DFT results

At the r2SCAN level, BiGa(BO3)2 [R-3] shows a cell volume per atom of 10.6 A^3/atom.
At the r2SCAN+rVV10 level, Ca2ThS3 [P-3m1] shows an E_f of -2.28 eV/atom.
At the HSE06 level, InThF7 (indium thorium fluoride) [C2] shows an E_f of -3.46 eV/atom.
At the r2SCAN level, Gd2BeO4 (gadolinium beryllium oxide) [P21/c] shows a cell volume per atom of 11.5 A^3/atom.
At the DD-r2SCANH with spin-orbit coupling level, Cs2SrBr2Cl2 [I212121] shows a calculated band gap of 7.55 eV.
At the r2SCAN level, CmBO3 [P-1] shows a cell volume per atom of 12.6 A^3/atom.
According to r2SCAN, NaMgH2 (sodium magnesium hydride) [P4/mmm] has a cell volume per atom of 13.8 A^3/atom.
At the PBE level, Ta3W2Ge3B [P63/mcm] shows a net magnetic moment μ of 0.00 μB/atom.
According to r2SCAN+rVV10, Rb4PdC16Cl6 [Cm] has a shear modulus μ of 37 GPa and an elastic modulus of 91 GPa.
According to r2SCAN+rVV10, Ba2SbI [Fd-3m] has a cell volume per atom of 45.2 A^3/atom.
At the PBE level, the Zr-Pt compound ZrPt [P63/mmc] shows a cell volume per atom of 20.9 A^3/atom. As measured, ZrPt (Pm-3m) has a volume of 18.13 Å³/atom (diffraction).
At the PBE level, TiMnBe [Cmcm] shows an E_f of -0.23 eV/atom.
At the r2SCAN+U level, CeRe2O7 (cerium rhenium oxide) [Cmcm] (remark: the magnetic order is undecided) shows a net magnetic moment μ of 0.22 μB/atom.
At the r2SCAN level, the La-Mg-Co compound La2MgCo [Pnma] shows a net magnetic moment μ of 0.05 μB/atom.
According to r2SCAN+rVV10, WO2F2 [R3m] has a density of 5.27 g/cm³, a decomposition energy ΔEd (compound minus competing phases) of 61 meV/atom and a cohesive energy (E_coh) of 5.75 eV/atom.
According to r2SCAN+rVV10, SrMgSnF6 (strontium magnesium tin fluoride) [Cmc21] has a density of 4.02 g/cm³ and a cohesive energy (E_coh) of 4.90 eV/atom.